First-principles data

crystal; space group; system; observed; theory; remark; result
C15 LaPt2; -; -; -; PET-OMATPES (a learned potential that was trained on r²SCAN), at its own relaxed structure and not DFT's; -; formation energy from the elements -1.15 eV/atom
monazite europium orthophosphate; -; -; -; revPBE+D3; -; "C33 163 GPa; C44 48.2 GPa; C66 44.7 GPa"
ruthenia; P42/mnm, no. 136; -; a = 4.51, c = 3.11 Å (tetragonal); vdW-DF2; -; "cell length a 4.609 Å; c 3.196 Å"
FeAl2O4; Fd-3m; -; -; MS2; -; computed electronic band gap 1.04 eV
wurtzite beryllium monoxide; P63mc, no. 186; -; refractive index = 1.719 (hexagonal, 293 K), size of the birefringence = 0.015 (bromellite, at 589 nm); PBE; of the electrons alone, at long wavelengths; "n 1.76; Δn 0.0184"
natisite-type Li2TiGeO5; -; on the r2SCAN structure; -; PBEsol; on the structure from r²SCAN, of the electrons alone, at long wavelengths; "n 1.94; Δn 0.0913"
mercury(II) sulfate; Pmn21, no. 31; -; -; r²SCAN; -; cohesive energy per atom 3.56 eV/atom
ZnCr2Se4; Fd-3m, no. 227; -; a = 10.44 Å (spinel); PBE; -; cell length a 10.593 Å
rock-salt europium sulphide; Fm-3m, no. 225; -; C11 = 130 GPa (ultrasonic velocity), C12 = 11 GPa (cubic, 77 K); AM05; -; "orientation-averaged shear modulus G 43.5 GPa; Young's modulus (isotropic average) 104 GPa; aggregate Poisson's ratio 0.201; C11 156 GPa; C12 9.2 GPa; C13 9.2 GPa"
gold; -; -; longitudinal speed of sound = 3.24 km/s (approximate), transverse speed of sound = 1.2 km/s (polycrystal, 295 K), Debye temperature = 165 K (low-temperature value); LAK; -; "longitudinal acoustic velocity (vL) 2.59 km/s; transverse sound velocity 0.838 km/s; T_Debye 105 K"
rock-salt RbF; Fm-3m; on the r2SCAN structure; band gap = 10.3 eV (rock salt, mostly low-temperature values); r²SCANh; -; computed electronic band gap 7.33 eV
perovskite YFO; -; -; -; PBEsol; the highest of several in any direction; long-wavelength LO phonon frequency ωLO 555 cm^-1
chromium aluminium carbide MAX phase; -; -; longitudinal speed of sound = 7.215 km/s (polycrystal, ultrasonic speeds of sound), transverse speed of sound = 4770 m/s (211 MAX phase), Debye temperature = 673 K (polycrystal, calorimetric, low-temperature heat capacity); LAK; -; "longitudinal acoustic velocity (vL) 7.60 km/s; transverse sound velocity 4.83 km/s; T_Debye 694 K"
CoP3; Im-3; -; a = 7.707 Å; LDA; -; cell length a 7.593 Å
α-quartz-type gallium(III) arsenate; P3121, no. 152; -; -; PBEsol; -; computed electronic band gap 3.31 eV
Ru2TiGe; Fm-3m; -; a = 6.034 Å (polycrystal, 300 K, powder X-ray diffraction); RPBE; -; cell length a 6.116 Å
Pb7Bi4Se13; C2/m, no. 12; on the r2SCAN+rVV10 structure; band gap = 0.29 eV (monoclinic); G0W0 from PBE; -; computed electronic band gap 0.85 eV
L21 Ni2HfSn; -; -; Debye temperature = 280 K (Heusler); r²SCAN+rVV10; -; "longitudinal acoustic velocity (vL) 4.69 km/s; transverse sound velocity 2.26 km/s; T_Debye 302 K"
Eu3In2P4; Pnnm, no. 58; -; -; LAK; -; m_spin(Eu) 6.86 Bohr magnetons
corundum-type Mg4Nb2O9; -; -; -; r²SCAN+D4; -; computed smallest direct band-gap energy Eg,dir 4.17 eV
L12 CrPt3; -; -; saturation moment per atom = 0.545 μB (Cu3Au type, 0 K, ordered state); vdW-DF-cx; -; net magnetization 0.67 Bohr magnetons per atom
LiF; Fm-3m; -; shear modulus = 51.5 GPa (treated as isotropic solid), Young's modulus = 113 GPa (polycrystal, 298 K), Poisson's ratio = 0.215 (298 K, adiabatic, Hill average of single-crystal elastic constants, ultrasonic), C11 = 111 GPa (rock-salt, single crystal, 293 K), C12 = 45 GPa (single crystal); B3LYP; -; "orientation-averaged shear modulus G 50.0 GPa; Young's modulus (isotropic average) 122 GPa; aggregate Poisson's ratio 0.224; C11 118 GPa; C12 51.9 GPa; C13 51.9 GPa"
indium monophosphide; -; -; volume = 25.27 Å³/atom (diffraction); optB86b-vdW; -; volume per atom 25.9 Å³/atom
CeNiC2; Amm2, no. 38; -; -; r²SCAN+rVV10; -; volume per atom 13.0 Å³/atom
cubic potassium trifluoromanganate; -; -; -; BEEF-vdW; -; computed smallest direct band-gap energy Eg,dir 3.18 eV
LaAl; Cmcm, no. 63; -; -; AM05; -; volume per atom 25.5 Å³/atom
tetragonal CsPb2Br5; I4/mcm; -; -; PBE+D3; -; "orientation-averaged shear modulus G 9.61 GPa; Young's modulus (isotropic average) 24.0 GPa; aggregate Poisson's ratio 0.250; C11 34.6 GPa; C12 20.5 GPa; C13 8.6 GPa"
tetragonal thallium indium telluride; -; on the r2SCAN+rVV10 structure; -; HSE06 with spin-orbit coupling; -; computed smallest direct band-gap energy Eg,dir 0.87 eV
RuIn3; P42/mnm; on the r2SCAN structure; -; LC-ωPBE; -; computed electronic band gap 4.17 eV
zirconium trisulphide; P21/m, no. 11; -; highest zone-centre phonon = 529 cm⁻¹ (298 K, Ag mode, Raman); r²SCAN0; without LO-TO splitting; maximum zone-center phonon frequency (no LO-TO splitting) 571 cm^-1
A15 triniobium germanide; Pm-3n, no. 223; -; a = 5.174 Å (A15, neutron-irradiated to 3.4e19 n/cm2, order parameter 0.46); AM05; -; cell length a 5.097 Å
barium magnesium niobium oxide; P-3m1, no. 164; -; a = 5.774, c = 7.087 Å (diffraction); PBE0; -; "cell length a 5.769 Å; c 7.082 Å"